Computed values

DFT (r2SCAN) gives C40 WSi$_{2}$ (remark: without LO-TO splitting) a highest phonon wavenumber at q = 0 (without LO–TO splitting) of 422 cm⁻¹. Experimentally, WSi2 (I4/mmm) has a highest zone-centre phonon of 450 cm⁻¹ (film, Raman scattering).
PBEsol+DMFT predicts that RhPtSi (space group F-43m) has a calculated VBM–CBM gap of 0.00 eV.
DFT (r2SCAN) predicts that Sn$_{6}$GeSi$_{3}$ (space group R3m, no. 160) has a G$_{VRH}$ of 32.03 GPa, an aggregate Young's modulus Y (VRH) of 80.32 GPa, an elastic stiffness constant C$_{11}$ of 96.90 GPa, an elastic stiffness constant C$_{12}$ of 33.98 GPa, an elastic stiffness constant C$_{13}$ of 27.56 GPa and an elastic stiffness constant C$_{33}$ of 117.9 GPa.
hybrid DFT (HSE06) predicts that Ag2In (space group Immm) has a volume per atom of 19.4 A^3/atom.
r2SCAN+rVV10 predicts that Hf$_{2}$Zr$_{2}$CN$_{3}$ (space group P$\bar{3}$m1, no. 164) has a volume per atom of 12.0 A^3/atom.
DFT (r2SCAN) predicts that In$_{2}$Al$_{2}$AsSb$_{3}$ (space group R3m, no. 160) has a heat of formation of -0.29 eV/atom.
DFT (PBEsol) gives beta-Ti$_{3}$Au an electron-phonon resistivity at 300 K of 34.7 μΩ·cm.
DFT (PBEsol) predicts that RbTaSI2Cl2 (space group C2) (remark: doubtful) has an electron effective mass of 1.77 mₑ.
DFT (r2SCAN) predicts that PbCdSn$_{2}$S$_{4}$ (space group P2/m, no. 10) has a ⟨d$_{NN}$⟩ (S site, 6-fold coordination) of 2.887 Å.
DFT (PBEsol) predicts that CaCdAg$_{4}$ (space group F$\bar{4}$3m, no. 216) has a volume per atom of 19.7 A^3/atom.
hybrid DFT (HSE06) gives Cd2GaAl (space group C2/m) a volume per atom of 20.1 A^3/atom.
HSE12 predicts that Cd$_{3}$Pt$_{4}$Hg (space group I4/mmm, no. 139) has a mean density of states in a window of roughly ±0.2 eV centred on E$_{F}$ of 0.175 states/eV per atom.
DFT (r2SCAN) gives palmierite-type Ba$_{3}$Nb$_{2}$O$_{8}$ (space group R$\bar{3}$m, no. 166) (under biaxial strain of -2% in the (10$\bar{1}$0) plane) a minimum optical phonon frequency ω$_{min}$ at the Γ point (imaginary modes negative) of -52.32 cm⁻¹, a direction-averaged optical dielectric constant of 3.595 and a long-wavelength index of refraction (isotropic average) of 1.896.
DFT (r2SCAN) predicts that Lu$_{2}$Pd$_{2}$Ge (space group Immm, no. 71) has a volume per atom of 19.5 A^3/atom.
DFT (PBEsol) gives LaCu2BiO2Se2 (space group P4mm) a minimum optical phonon frequency ω$_{min}$ at the Γ point (imaginary modes negative) of 52.51 cm⁻¹.
hybrid DFT (HSE06) predicts that CuSb$_{2}$ (space group Pnnm, no. 58) has a volume per atom of 23.1 A^3/atom.
hybrid DFT (HSE06) gives BaPt$_{2}$Zn$_{2}$ (space group I4/mmm, no. 139) (P = 3 GPa) a minimum optical phonon frequency ω$_{min}$ at the Γ point (imaginary modes negative) of 63.56 cm⁻¹.
hybrid DFT (HSE06) predicts that WRu$_{2}$Ni (space group P4/mmm, no. 123) (+1% strain applied along the [001] axis) has a minimum optical phonon frequency ω$_{min}$ at the Γ point (imaginary modes negative) of 100.3 cm⁻¹.
MACE-MPA-0 (machine-learned potential) predicts that CuPtAl$_{2}$ (space group Cmmm, no. 65) (remark: without LO-TO splitting) has a highest phonon wavenumber at q = 0 (without LO–TO splitting) of 306 cm⁻¹.
PBEsol+D3 predicts that Li$_{3}$H$_{3}$I$_{2}$ClBr$_{3}$ (space group Cm, no. 8) (remark: doubtful: it includes the strain energy of another functional's geometry) has a heat of formation of -1.03 eV/atom.
DFT (r2SCAN) gives Ni$_{2}$CuAl$_{3}$ (space group P$\bar{3}$m1, no. 164) a heat of formation of -0.55 eV/atom.
DFT (PBEsol) predicts that CdPdAu$_{6}$ (space group I4/mmm, no. 139) (P = 4 GPa) has a minimum optical phonon frequency ω$_{min}$ at the Γ point (imaginary modes negative) of 59.41 cm⁻¹.
DFT (PBEsol) gives D022-Mn$_{3}$Ga (space group I4/mmm, no. 139) (remark: without LO-TO splitting) a highest phonon wavenumber at q = 0 (without LO–TO splitting) of 277 cm⁻¹.
DFT (PBEsol) gives NbAlCo$_{4}$ (space group F$\bar{4}$3m, no. 216) an incompressibility of 241 GPa.
DFT (PBEsol) gives YScPdZn (space group Amm2, no. 38) a Voigt-Reuss-Hill Poisson ratio ν$_{VRH}$ of 0.397, a polycrystalline P-wave velocity of 4.109 km s⁻¹, a polycrystalline transverse sound velocity of 1.697 km s⁻¹ and an elastic Debye temperature θ$_{D}$ of 209.8 K.
hybrid DFT (HSE06) predicts that TmBi$_{2}$O$_{4}$Br (space group P4/mmm, no. 123) (under biaxial strain of -1.5% in the (001) plane) has a mean density of states in a window of roughly ±0.2 eV centred on E$_{F}$ of 0.362 states/eV per atom, a spin polarisation near the Fermi level of -100 % and a largest local spin magnetic moment μ$_{spin}$ of 1.944 μB.
r2SCAN50 gives BaSr$_{3}$Cl$_{8}$ (space group Pm$\bar{3}$m, no. 221) (remark: doubtful: it includes the strain energy of another functional's geometry) a formation energy referenced to the Fm$\bar{3}$m phases of SrCl$_{2}$ and BaCl$_{2}$ of 6.756 meV per atom.
PET-OMAD-S (machine-learned potential) gives Sn$_{3}$Bi$_{2}$Se$_{6}$ (space group P$\bar{3}$1m, no. 162) a volume per atom of 28.5 A^3/atom.
MACE-MPA-0+D3(BJ) (machine-learned potential) predicts that AcZn$_{2}$VN$_{4}$ (space group I$\bar{4}$2m, no. 121) has a heat of formation of -0.75 eV/atom.
SevenNet-l3i5 (machine-learned potential) predicts that Hf$_{2}$GaC (space group R$\bar{3}$m, no. 166) (remark: without LO-TO splitting) has a highest phonon wavenumber at q = 0 (without LO–TO splitting) of 496 cm⁻¹.
DFT (r2SCAN) gives W$_{3}$Ga (space group Pm$\bar{3}$n, no. 223) a heat of formation of 0.05 eV/atom.
DFT (PBEsol) predicts that Ca$_{6}$Al$_{2}$N (space group C2/m, no. 12) has a calculated VBM–CBM gap of 0.00 eV.